Calculated properties

Calculations on SeBr (space group Aea2) (at 6 GPa) with rev-vdW-DF2 yield a volume of 23 Å³ per atom. In experiments on SeBr (Aea2) at ambient pressure, the volume is 31.48 Å³/atom (diffraction).
Calculations on Li6CO (space group P-6m2) with DFT (r2SCAN) yield a volume of 10 Å³ per atom.
With DFT (PBEsol), we obtain for MgSrSi (space group P4/nmm) (remark: without LO-TO splitting) an ω_max(Γ) of 299 cm⁻¹.
With PW91, we obtain for AlBa2PSe6 (space group P4/mmm) (on the lattice of Ba2AlVSe6) a near-Fermi-level density of states (DOS, window half-width ≈ 0.2 eV) of 0.587 states/eV per atom.